Simulation summary

Mg2ZnO3 (P3m1), +0.8% biaxial strain in the (0001) plane by LDA → volume 11.5 Å³ per atom
SnGe3O8 (Pmmm), -3% biaxial strain parallel to (001) by GGA-PBE → volume 10.0 Å³ per atom
AsSbSTe2 (R3m), pressurized to 3 GPa by r2SCAN+rVV10 → volume 25.8 Å³ per atom
Al2NP (R-3m) by MACE-MPA-0 (machine-learned potential) → volume 11.8 Å³ per atom
Cs2AgBiCl6 double perovskite (Fm-3m), -2.4% biaxial strain in the (111) plane by LDA → volume 28.7 Å³ per atom [measured: unstrained Cs2AgBiCl6 (Fm-3m): volume = 31.43 Å³/atom (293 K, diffraction)]
Mo (Im-3m), at 12 GPa by CHGNet 0.3.0 (machine-learned potential) → volume 15.3 Å³ per atom [measured: Mo (Im-3m) at ambient pressure: volume = 15.59 Å³/atom (diffraction)]
Cu2CdSiSe4 (I-4) by GGA-PBEsol → volume 22.1 Å³ per atom
ZnSe (P4/nmm) by revPBE+D3(BJ) → volume 20.4 Å³ per atom [measured: ZnSe (F-43m): volume = 22.55 Å³/atom (diffraction)]
Pd5Ge2Si3 (C2/m), pressurized to 2 GPa by PET-OMAD-S (machine-learned potential) → volume 15.2 Å³ per atom
CaMgGe (F-43m), -1% biaxial strain in the (111) plane by PBE+D3 → volume 25.2 Å³ per atom
Sb4Se3Te3 (C2/m) by LDA → volume 29.0 Å³ per atom
Ti5Al2C3 (R-3m), -1% biaxial strain parallel to (10-10) by GGA-PBEsol → volume 12.7 Å³ per atom
Zn2GaAl3O8 (R-3m) by r²SCAN → volume 9.7 Å³ per atom
ZrTi5N6 (C2/m) by PET-OMAD-S (machine-learned potential) → volume 9.7 Å³ per atom
CsCl-type PdAl, pressurized to 5 GPa by rSCAN → volume 13.9 Å³ per atom
HfZrTi2O8 (Pm) by GGA-PBEsol → volume 18.7 Å³ per atom